We ran DFT-PBE on a two-dimensional (2D) nanosheet of ordered Hf0.75Zr0.25S0.25Se1.75 [No. 8] (number of layers: 1) and found that its conduction band minimum below the vacuum level is 5.20 eV.
When the (10-11) face of Ge1 S2 [No. 154] (8.0 Å thin film) is calculated with DFT (LDA), the conduction band minimum below the vacuum level is 5.74 eV.
When a sheet of Sc2F3Br3 is calculated with r²SCAN+rVV10 (remark: doubtful), the conduction band minimum below the vacuum level is 3.03 eV.
When the (010) face of K2 Pt1 S2 [No. 71] (10.3 Å thin film) is calculated with HSE06@PBE, the conduction band minimum below the vacuum level is 3.49 eV.
We ran HSE06@PBE on the (11-20) face of Al1 As3 Ga1 In1 [No. 156] (8.3 Å thin film) and found that its conduction band minimum below the vacuum level is 3.70 eV.
When the (11-20) surface of GeS [R3m] (3.8 Å film) is calculated with HSEsol, the conduction band minimum below the vacuum level is 3.75 eV. Experimentally, GeS (Pnma) has an electron affinity of 4.11 eV (photoemission ionisation energy minus band gap).
We ran HSE06@PBE on the (11-20) face of N2 Si1 Zn1 [No. 160] (4.6 Å thin film) and found that its conduction band minimum below the vacuum level is 4.29 eV.
When the (11-20) face of ordered Ga0.5Al1.5O3 [No. 148] (4.8 Å thin film) is calculated with PBE0@PBE, the conduction band minimum below the vacuum level is 3.20 eV.
When a neutral Te vacancy defect (VTe) (next to 3 Ge) in a sheet of Bi1 Ge1 Sb1 Te4 (28-site supercell) is calculated with DFT-PBE (remark: doubtful), the conduction band minimum below the vacuum level is 4.55 eV.
When the (311) face of fluorite CaF2 (9.7 Å thin film) is calculated with DFT-PBEsol, the conduction band minimum below the vacuum level is 1.40 eV.
We ran DFT-PBE on the (100) face of ordered Si1.5Ge0.5C [No. 44] (6.5 Å thin film) and found that its conduction band minimum below the vacuum level is 4.71 eV.
We ran DFT-PBE on the (10-10) face of beta-CuCl (9.9 Å thin film) and found that its conduction band minimum below the vacuum level is 4.19 eV.